First-principles data

Task: estimate the GGA-PBEsol result for Fe3Ta2La [P4/mmm, tetragonal] (spins ferromagnetic).
Answer: a-axis lattice constant 3.035 Å, unit cell dimension c 10.16 Å, ρ_calc 11.86 g cm⁻³ and avg. NN distance rNN 2.611 Å

Q: What does MACE-MPA-0 (machine-learned potential) give for AlRh2Ti [Fm-3m, cubic]?
A: The cell volume per atom is 14.2 Å³ per atom.

Q: What does PET-OMat-S (machine-learned potential) give for Sn4Ag2In [C2/m, monoclinic]?
A: The lowest optical phonon frequency at Γ (imaginary shown as negative) is 31.95 1/cm.

Task: estimate the mBJ result for YCa2SbO6 [Fm-3m, cubic] (remark: doubtful).
Answer: mh* (harmonic average over directions) 1.671 m_0

Q: What does r2SCAN+D3(BJ) give for CuCsC2 [P4/mmm, tetragonal] (on the lattice of RbCuC2)?
A: The electron effective mass is 0.40 m_0.

Task: estimate the r²SCAN result for In2Sc6N [Fm-3m, cubic].
Answer: average DOS within approximately ±0.2 eV of the Fermi level 0.991 states/eV per atom, Hill-averaged shear modulus GH 51.27 GPa, isotropic Young's modulus in the Voigt–Reuss–Hill (VRH) scheme 126.9 GPa, elastic modulus C11 126.9 GPa, elastic modulus C12 57.23 GPa and elastic modulus C44 66.42 GPa

Q: What does GGA-PBEsol give for MnNiSn [F-43m] (remark: without LO-TO splitting)?
A: The highest Γ-point phonon frequency is 245 1/cm.

Q: What does HSE give for cubic CaSiO3 perovskite [Pm-3m] (-0.75% biaxial strain in the (001) plane)?
A: The ρ_calc is 4.275 g cm⁻³, the avg. NN distance rNN is 1.923 Å, the shortest Ca–neighbor distance in the first coordination shell is 2.505 Å, the longest Ca bond length in the first coordination shell is 2.523 Å and the strain perpendicular to the (001) plane is 0.675 %.
Measurements on unstrained CaSiO3 (perovskite, Pm-3m) find a density of 4.23 g/cm³ (298 K).

Task: estimate the GGA-PBEsol result for AuCu3Pd [Cm, monoclinic] (at 4 GPa).
Answer: average DOS within approximately ±0.2 eV of the Fermi level 0.322 states/eV per atom

Q: What does GGA-PBEsol give for SrTiPb2O6 [F-43m]?
A: The formation energy from the elements is -2.06 eV atom⁻¹.

Task: estimate the r²SCAN result for ordered Hf2Pt2In0.5Ga0.5Sb [I-4, tetragonal].
Answer: E_onset (α = 10 μm⁻¹) 1.967 eV, reflectance (589 nm) 47.24 %, n(589 nm) 5.269, Im(ñ) at 589 nm 0.802, n(193 nm) 2.250 and Im(ñ) at 193 nm 2.474

Task: estimate the r²SCAN result for La8Sb3As2S3 [C2/m, monoclinic] (-1% uniaxial strain along [001]).
Answer: a-axis lattice constant 15.21 Å, length of lattice vector b 8.878 Å, unit cell dimension c 8.730 Å, ρ_calc 5.907 g cm⁻³, avg. NN distance rNN 3.087 Å and shortest La–neighbor distance in the first coordination shell 3.039 Å

Q: What does rev-vdW-DF2 give for Pb5GeO8 [P-1, triclinic] (-1% biaxial strain in the (001) plane) (remark: doubtful)?
A: The mh* (harmonic average over directions) is 2.058 m_0.

Q: What does HLE17 give for an ultrathin sheet of ordered GeSe0.5Te0.5 (-0.75% biaxial strain in its plane)?
A: The calculated lowest direct bandgap is 1.062 eV.

Q: What does r²SCAN give for MoNb4Si3 [I4/mcm, tetragonal]?
A: The a-axis lattice constant is 9.961 Å, the unit cell dimension c is 5.031 Å, the ρ_calc is 7.342 g cm⁻³ and the avg. NN distance rNN is 2.599 Å.

Task: estimate the GGA-PBEsol result for InCoTiHf [P4mm, tetragonal] (+2% uniaxial strain along [110], other dimensions held).
Answer: avg. NN distance rNN 2.675 Å, shortest Co–neighbor distance in the first coordination shell 2.491 Å and longest Co bond length in the first coordination shell 2.995 Å

Q: What does HSE06+D3(BJ) give for GaIn2Se2S [P3m1, trigonal] (+1.2% shear strain between [1-100] and [0001])?
A: The calculated lowest direct bandgap is 1.370 eV.

Q: What does MACE-MPA-0 (machine-learned potential) give for TiFe4Si3 [P4/mmm, tetragonal] (+2% biaxial strain in the (001) plane)?
A: The cell volume per atom is 11.1 Å³ per atom.

Q: What does HSE give for NbLu3O7 [Cmcm, orthorhombic]?
A: The calculated energy gap is 4.24 eV.
Experiment gives NbLu3O7 (alloy, Fm-3m) a band gap of 3.8 eV (absorption edge in optical transmission).

Q: What does PBEsol+SOC give for Na2MnSiSe4 [P-4]?
A: The total magnetic moment per atom is 0.00 μB per atom.

Task: estimate the HSE result for MoFeSe4 [P2/c, monoclinic].
Answer: cell volume per atom 17.8 Å³ per atom

Q: What does HISS+SOC give for AtBr2Cl [Cmc21, orthorhombic]?
A: The calculated lowest direct bandgap is 2.581 eV and the mh* (harmonic average over directions) is 2.430 m_0.

Q: What does HSE give for YAlO2S [P4mm] (-1.2% biaxial strain in the (001) plane)?
A: The calculated lowest direct bandgap is 4.682 eV, the median photon energy hν for optical transitions is 9.557 eV, the ΔE vs. the undeformed cell is 4.579 meV atom⁻¹ and the mean in-plane stress σ∥ (positive = tensile) is -4.091 GPa.

Task: estimate the MACE-MPA-0 (machine-learned potential) result for Cu7Ni [I4/mmm, tetragonal].
Answer: elastic modulus C44 84.33 GPa, Voigt-Reuss-Hill Poisson ratio ν_VRH 0.334, polycrystalline longitudinal sound velocity 4.835 km s⁻¹, transverse elastic wave velocity in the polycrystal 2.412 km s⁻¹ and Debye temperature from elastic constants 353.1 K

Q: What does GGA-PBEsol give for TiPt [R-3m, rhombohedral]?
A: The ρ_calc is 13.16 g cm⁻³, the avg. NN distance rNN is 2.743 Å, the a-axis lattice constant is 2.835 Å, the unit cell dimension c is 13.20 Å and the min. NN distance for Pt is 2.743 Å.

Q: What does GGA-PBEsol give for Ge3SbO4F3 [P1] (on the lattice of Ge3PO4F3)?
A: The avg. NN distance rNN is 1.890 Å and the mean distance d_avg of the 4 nearest atoms from the Sb site is 1.906 Å.

Task: estimate the GW (G₀W₀@PBE) result for Sn2TiSSe5 [P3m1, trigonal] (on the lattice of HfSn2SSe5).
Answer: calculated energy gap 1.02 eV

Task: estimate the GGA-PBEsol result for TlHBr2 [I4/mcm, tetragonal].
Answer: lowest optical phonon frequency at Γ (imaginary shown as negative) 22.38 1/cm, orientationally averaged electronic relative permittivity εr,∞ 4.691 and static refractive index n(0) averaged over directions 2.166

Q: What does HSE give for Ag2Li2TiS4 [I-42m]?
A: The E_onset (α = 10 μm⁻¹) is 3.360 eV, the reflectance (589 nm) is 17.15 %, the n(589 nm) is 2.414, the Im(ñ) at 589 nm is 0.000, the n(193 nm) is 1.430 and the Im(ñ) at 193 nm is 0.945.

Q: What does r²SCAN give for CsAgBr2Cl [I4/mmm] (remark: doubtful: two programs disagree under PBEsol)?
A: The reflectance (589 nm) is 23.72 %.

Q: What does GGA-PBEsol give for perovskite BiSrO3 (+3% biaxial strain in the (010) plane)?
A: The E_onset (α = 10 μm⁻¹) is 1.055 eV, the reflectance (589 nm) is 15.99 %, the n(589 nm) is 2.265, the Im(ñ) at 589 nm is 0.353, the n(193 nm) is 1.582 and the Im(ñ) at 193 nm is 1.378.

Q: What does HSE03 give for Pb2RuBiO6 [Fm-3m]?
A: The maximum site-projected spin moment is 2.173 μ_B.